DFT results

r²SCAN run on TmCsS2 (#194) finished: total magnetic moment per atom = 0.50 Bohr magnetons per atom
PET-OMat-S (machine-learned potential) run on AlCo7 (#225) finished: Voigt–Reuss–Hill shear modulus = 75.85 GPa, Young's modulus E in the Hill approximation = 194.7 GPa, elastic tensor component C11 = 202.1 GPa, elastic tensor component C12 = 123.7 GPa, elastic tensor component C44 = 117.7 GPa, Poisson's ratio (Voigt–Reuss–Hill average) = 0.283
HSE run on AlTlRh4Sc2 (#123) finished: enthalpy of formation = -1.09 eV atom⁻¹
TPSS run on LiTiPtGa (P-43m) finished: density of states within about 0.4 eV of the Fermi energy = 0.429 states/eV per atom, energy difference ΔE with respect to the F-43m ordered configuration = 223.9 meV atom⁻¹
GGA-PBEsol run on ilmenite NbLiO3, uniaxial strain ∥ [1-100]: +0.75% finished: atomic volume = 11.1 Å^3/atom [lab value: unstrained NbLiO3 (R-3): volume 11.26 Å³/atom (diffraction)]
r²SCAN run on CuRu2Hf (#123), at a pressure of 12 GPa finished: density of states within about 0.2 eV of the Fermi energy = 0.996 states/eV per atom
GGA-PBEsol run on wolframite WNiO4 finished: atomic volume = 10.4 Å^3/atom [lab value: volume 10.65 Å³/atom (diffraction)]
revTPSS run on BiSb3S3Te3 (#44) finished: density of states within about 0.2 eV of the Fermi energy = 0.553 states/eV per atom
WC run on α-PbCsCl3, uniaxial strain ∥ [110]: +1% finished: calculated Eg (direct) = 1.872 eV
r2SCAN0 run on CdCu2SiTe4 (#40), under +6.75% shear between [100] and [010] finished: calculated Eg (direct) = 2.022 eV
GGA-PBEsol run on Sn3Cd3S4Se2 (#12) finished: enthalpy of formation = -0.47 eV atom⁻¹
rev-vdW-DF2 run on GaInO3 (#36) finished: atomic volume = 12.7 Å^3/atom [lab value: GaInO3 (P63/mmc): volume 11.42 Å³/atom (diffraction)]
EAM (force field) run on Pd4W (#87) (remark: without LO-TO splitting) finished: highest phonon wavenumber at q = 0 (without LO–TO splitting) = 178 cm⁻¹
LDA run on C4H4GaI3N2 (#2), +0.8% equibiaxial strain in (001) finished: hole effective mass mh* harmonically averaged over directions = 2.304 m0
GGA-PBEsol run on Pb5STe4 (#166) finished: hole effective mass mh* harmonically averaged over directions = 0.109 m0
r2SCAN+rVV10 run on MoTi3HfTe10 (#156) finished: density of states within about 0.4 eV of the Fermi energy = 0.491 states/eV per atom